First-principles data

Crystal & Symmetry & Case & experiment & Functional & Remark & Result \\
\hline
GaAl2P3 & Cc & +1.2% biaxial strain in the (010) plane & - & GGA-PBE & doubtful & electron effective mass 0.36 m_e \\
NbWSe$_4$ & No. 187 & uniaxial strain ε = -3% along [1$\bar{1}$00] & - & r²SCAN+rVV10 & - & lattice constant a 3.313 Å; lattice parameter c 13.05 Å; mass per unit volume 7.782 g/cm3; mean nearest-neighbor separation 2.541 Å; shortest Se nearest-neighbour distance 2.521 Å; distance from Se to its farthest first-shell neighbor 2.583 Å \\
IrSi$_2$ & No. 225 & - & - & optB88-vdW & without LO-TO splitting & maximum zone-center phonon frequency (no LO-TO splitting) 298 1/cm \\
ordered In$_{0.75}$Ga$_{0.25}$Se & No. 97 & biaxial ε$_∥$ = -2.4%, (110) plane & - & GGA-PBE & - & calculated energy band gap 0.22 eV \\
FeS & F-43m & - & - & r²SCAN & - & total magnetic moment per atom 0.48 μ_B/atom \\
Cu$_2$CdO$_4$ & No. 160 & - & - & DFT-LDA & doubtful & formation energy -0.79 eV per atom \\
HfTi3O8 & Immm & - & - & GGA-PBE & doubtful & electron effective mass 1.06 m_e \\
LaCuOSe & No. 129 & biaxial ε$_∥$ = -1.6%, (001) plane & unstrained LaCuOSe (P4/nmm): volume = 18.19 Å³/atom (diffraction) & r²SCAN+D3(BJ) & - & cell volume per atom 17.5 Å^3/atom \\
rock-salt LaAs & Fm-3m & - & - & DFT-LDA & doubtful & average DOS within approximately ±0.2 eV of the Fermi level 0.131 states/eV per atom \\
CsCl-type NiAl & - & - & volume = 11.96 Å³/atom (diffraction) & GGA-PBEsol & - & cell volume per atom 11.7 Å^3/atom \\
Hf3ZrO8 & Amm2 & - & - & GGA-PBEsol & - & lattice constant a 3.561 Å; cell parameter along the b axis 7.120 Å; lattice parameter c 10.28 Å; mass per unit volume 9.611 g/cm3; mean nearest-neighbor separation 2.061 Å \\
Pt$_3$Ni$_3$Ge$_2$Si & No. 6 & - & - & r²SCAN & - & average DOS within approximately ±0.2 eV of the Fermi level 0.244 states/eV per atom \\